DFT results

Cl₂Yb (Pnnm, no. 58) / r²SCAN / Debye temperature derived from elastic moduli: 198.8 K
Lu₂O₅Se (Aem2, no. 39), at the lattice parameters of Bi₂SeO₅ / r2SCAN+rVV10 / CBM effective mass: 0.96 m_0
Sr2Ni4Mg3Zn3 (P6/mmm) / PET-OMat-S (machine-learned potential) / bulk modulus K: 60 GPa
PtRu (P4/mmm, no. 123) / LDA (VWN) / DOS within ~0.2 eV of EF: 1.383 states/eV per atom / average vF: 4.718 10⁵ m/s
Ir₃Si₂Y (P6/mmm, no. 191) / HSE06 / E_f: -1.11 eV per atom
wurtzite-derived Mg₂N₃P, ε_[010] = +2.4%, uniaxial / RS-DDH / calculated energy gap: 5.59 eV [expt.: unstrained Mg2N3P (Cmc21): band gap = 5.3 eV (powder, N K-edge X-ray emission and absorption spectroscopy)]
Ga4P3N (Pm-3m) / LDA / mean atomic volume: 14.8 Å³/atom
Ag7Pb3 (C2/m), at 7.5 GPa / PBEsol / mean atomic volume: 18.5 Å³/atom
Ca₄SnTe₅ (I4/mmm, no. 139), pressurized to 4.5 GPa / PBEsol / mean atomic volume: 28.7 Å³/atom
HfZrVS6 (R3) / HSE06+D3(BJ) / maximum site-projected spin moment: 1.497 Bohr magnetons
CdPb₂Se₄Zn (P3m1, no. 156) / PBEsol / E_f: -0.42 eV per atom
AlNaSi (P4/nmm, no. 129), -2% (001) biaxial strain / PBEsol+D3(BJ) / mean atomic volume: 19.0 Å³/atom [expt.: unstrained AlNaSi (P4/nmm): volume = 21.03 Å³/atom (diffraction)]
Al₃Cd₂MgSc₆ (C2/m, no. 12) / PBEsol (remark: without LO-TO splitting) / highest Γ-point phonon frequency: 318 cm-1
CsAg2P (I41/amd) / MACE-MPA-0 (machine-learned potential) (remark: doubtful: it relaxed to a cell whose proportions differ from the given one's by over 8%) / elastic stiffness constant C11: 33.99 GPa / elastic stiffness constant C12: 37.25 GPa / elastic stiffness constant C13: 21.13 GPa / elastic stiffness constant C33: 33.92 GPa / elastic stiffness constant C44: -3.90 GPa
Pd₇V (I4/mmm, no. 139), +2% (110) biaxial strain / PBEsol / mean atomic volume: 14.6 Å³/atom
CsK2Cr3Te6 (C2/m), spins ferromagnetic / SCAN0 / net spin moment: 0.75 μ_B/atom
CoNiRu (P3m1, no. 156) / PBEsol / cell parameter a: 2.587 Å / lattice constant c: 12.04 Å / mass density: 10.41 g cm⁻³ / ⟨dNN⟩: 2.475 Å
Ba₂GdNbO₆ (Fm-3m, no. 225) / PBEsol / mean atomic volume: 15.2 Å³/atom [expt.: Ba2GdNbO6 (I4/m): volume = 15.33 Å³/atom (diffraction)]
N₇Ru₃Ti₂Zr₂ (R3m, no. 160), -1.5% (0001) biaxial strain / PBEsol / DOS within ~0.4 eV of EF: 0.400 states/eV per atom / strain energy Es: 7.321 meV/atom / average in-plane stress (σxx + σyy)/2 (tensile > 0): -7.164 GPa
Fe₂Pt₇ (P-31m, no. 162), ε_[0001] = +0.5%, uniaxial / BEEF-vdW / DOS within ~0.2 eV of EF: 0.886 states/eV per atom / DOS spin polarization near EF: -27.42 % / maximum site-projected spin moment: 3.104 Bohr magnetons
CTe₂ (P4₂/mnm, no. 136) / r2SCAN+rVV10 / hole effective mass (harmonic mean over directions): 0.483 m_0
B₄Mn₂W (Immm, no. 71), +4.5% (010) biaxial strain / r²SCAN / DOS within ~0.2 eV of EF: 0.366 states/eV per atom / DOS spin polarization near EF: -0.69 % / maximum site-projected spin moment: 2.668 Bohr magnetons
F₆NS₂Sb (C2/m, no. 12), pressurized to 4 GPa / HSE06+D3 (remark: doubtful: two programs disagree under rev-vdW-DF2) / unit-cell edge length b: 6.092 Å / distance from nitrogen to the closest atom in its first coordination shell: 1.469 Å / distance from N to its farthest first-shell neighbor: 1.469 Å [expt.: F6NS2Sb (C2/m): a = 9.74, b = 6.644, c = 5.334 Å (single crystal, 183.2 K, single-crystal X-ray diffraction, on the paper's own axes)]
Ba₂CuFeO₃S (P4/nmm, no. 129), -3.6% biaxial strain parallel to (100), zero out-of-plane strain / r²SCAN / ⟨dNN⟩: 2.211 Å / distance from oxygen to the closest atom in its first coordination shell: 1.886 Å / distance from O to its farthest first-shell neighbor: 2.025 Å